1. Ga4Mo7TaC4 (space group C2/m), close pair: DFT-PBEsol density of states within about 0.4 eV of the Fermi level 0.568 states/eV per atom, interaction energy of the pair (negative for attraction) -0.017 eV
2. GaLa5Se4 (space group I4/m): rev-vdW-DF2 density of states within about 0.4 eV of the Fermi level 0.435 states/eV per atom
3. Nb5Ta3C4 (space group P3m1), Sc-for-Ta substitution (site 1 of 3), 1 in 12: DFT-r2SCAN density of states within about 0.4 eV of the Fermi level 0.381 states/eV per atom
4. Ag6ZnSn2 (space group Immm), neutral Ag vacancy (10-fold site), 27-atom cell: DFT-PBEsol density of states within about 0.4 eV of the Fermi level 0.349 states/eV per atom
5. Al4Co2TaTi (space group P4mm): rev-vdW-DF2 density of states within about 0.4 eV of the Fermi level 0.689 states/eV per atom
6. Pd3Zr3Mg2 (space group P63/mcm), neutral vacant Pd site, 32-atom cell: rSCAN density of states within about 0.4 eV of the Fermi level 0.787 states/eV per atom
7. Ni2BaSi (space group P63/mmc): DFT-r2SCAN density of states within about 0.4 eV of the Fermi level 0.648 states/eV per atom
8. ZnSn2 (space group Fm-3m), Cu substituting for Zn, 1 in 8: DFT-HSE06 (remark: doubtful) density of states within about 0.4 eV of the Fermi level 0.283 states/eV per atom
9. L12 Cu3Pd (space group Pm-3m), Ir-for-Pd substitution, 1 in 8: DFT (LDA) density of states within about 0.4 eV of the Fermi level 0.482 states/eV per atom
10. In6Cu7 (space group R-3m): r2SCAN+SOC density of states within about 0.4 eV of the Fermi level 0.319 states/eV per atom
11. AlTi2N (space group R3m), neutral Al self-interstitial, 28-atom cell: DFT-PBEsol (remark: doubtful: the cell, or its vacuum, may be too small for this result) density of states within about 0.4 eV of the Fermi level 0.388 states/eV per atom
12. SnGe3 (space group R3m), neutral vacant Sn site (site 2 of 2), 32-atom cell: DFT (LDA) density of states within about 0.4 eV of the Fermi level 0.233 states/eV per atom
13. C40 TaSi2 (space group P6422), La substituting for Ta, 1 in 18: DFT-PBEsol density of states within about 0.4 eV of the Fermi level 0.299 states/eV per atom
14. Ba5Ge2Bi (space group Fmmm), Al-for-Ge substitution, 1 in 8: DFT-r2SCAN density of states within about 0.4 eV of the Fermi level 0.510 states/eV per atom
15. Ga2ZnMgSr (space group I-4m2), Al-for-Ga substitution, 25% Al: DFT-HSE06 density of states within about 0.4 eV of the Fermi level 0.374 states/eV per atom
16. V2ZnO4 (space group I41/amd): DFT (LDA) density of states within about 0.4 eV of the Fermi level 0.636 states/eV per atom, largest spin moment on one atom 1.697 μB; vs measured: ordered moment 0.65 μB (for V, 1.8 K, neutron powder diffraction)